Calculated properties

compound & space group & method & result & experimental value \\
\hline
FeCo$_4$Ge$_3$ (iron cobalt germanide) & Im$\bar{3}$m & r2SCAN meta-GGA & D$_{calc}$ 8.96 g cm⁻³; atomisation energy per atom 4.46 eV/atom; DOS at the Fermi level 0.128 per eV per atom & - \\
Ba3PbS & R-3 & DFT (PBE) & magnetic moment 0.00 μB/atom & - \\
GeSe2 & Fdd2 & HSE06 hybrid DFT & calculated energy band gap 2.48 eV & GeSe2 (amorphous): optical gap = 2.2 eV (optical absorption) \\
Na$_3$MoRh$_2$As$_3$ (sodium molybdenum rhodium arsenide) & P2$_1$/m & r2SCAN meta-GGA & ΔE$_f$ -0.53 eV/atom & - \\
Bi1 I1 S1 & C2/m & r²SCAN+D4 & magnetic moment 0.00 μB/atom & - \\
BaLu$_2$F$_8$ (barium lutetium fluoride) & C2/m & PBE0 & calculated energy band gap 10.16 eV & - \\
GaVO$_3$ (gallium vanadium oxide) & R$\bar{3}$ & r²SCAN+rVV10 & ΔE$_f$ -2.40 eV/atom & - \\
B1 F6 H2 P1 & P2$_1$/m & r²SCAN+D4 & ΔE$_f$ -2.23 eV/atom & - \\
CsBa$_2$Cr$_2$F$_{11}$ (cesium barium chromium fluoride) & I4/mmm & a test of r²SCAN+U's magnetic order (no splitting calculated) & HSE06-calculated average altermagnetic (AM) splitting of opposite-spin bands 0.000 eV & - \\
Ti-Fe-Zn compound Ti$_6$Fe$_2$Zn & I4/mmm & r²SCAN+rVV10 & magnetic moment 0.00 μB/atom & - \\
RbPbBr3 & Pnma & DD-RSH-CAM with spin-orbit coupling & calculated DD-RSH-CAM minimum direct gap minus fundamental gap 0.16 eV & - \\
BaZn(BO3)F & P-6 & r2SCAN meta-GGA & D$_{calc}$ 4.89 g cm⁻³; decomposition energy ΔE$_d$ (compound minus competing phases) 8 meV per atom; atomisation energy per atom 5.54 eV/atom & - \\
Ca-Ni-Cu compound Ca$_2$Ni$_3$Cu & R$\bar{3}$m & r2SCAN meta-GGA & magnetic moment 0.00 μB/atom & - \\
AgLaI (silver lanthanum iodide) & P$\bar{3}$m1 & r²SCAN+rVV10 & calculated energy band gap 0.00 eV & - \\
BiMnVO$_5$ (bismuth manganese vanadium oxide) & P$\bar{1}$ & r²SCAN+U & ΔE$_f$ -2.08 eV/atom & - \\
Ca$_5$Pd$_3$Sb$_2$ (calcium palladium antimonide) & R$\bar{3}$m & DFT (PBEsol) & ΔE$_f$ -0.74 eV/atom & - \\
BaV$_6$O$_{12}$ (barium vanadium oxide) & I4/m & r²SCAN+U & volume 11.6 Å3/atom & - \\
ScV$_2$Sb (scandium vanadium antimonide) & Fm$\bar{3}$m & r2SCAN meta-GGA & ΔE$_f$ -0.37 eV/atom & - \\
beta-BaZn2As2 & I4/mmm & HSE06 hybrid DFT & calculated energy band gap 0.33 eV & band gap = 0.23 eV (tetragonal ThCr2Si2-type (beta), ceramic, four-probe dc conductivity) \\
LiCuFe₂Te₄ & I4̄2m & r²SCAN+rVV10 & ΔE$_f$ -0.22 eV/atom & - \\
Zr-W-Zn compound ZrWZn & P$\bar{4}$m2 & DFT (PBE) & magnetic moment 0.00 μB/atom & - \\
O7 Sc1 Si2 Y1 & C2 & r2SCAN meta-GGA & ΔE$_f$ -3.47 eV/atom & - \\
Cs$_3$MnS$_4$ (cesium manganese sulfide) & I$\bar{4}$3m & DFT (PBE) & calculated smallest direct band-gap energy E$_g$,dir 0.98 eV & - \\
chalcopyrite CuGaS$_2$ & I$\bar{4}$2d & r²SCANh & magnetic moment 0.00 μB/atom & - \\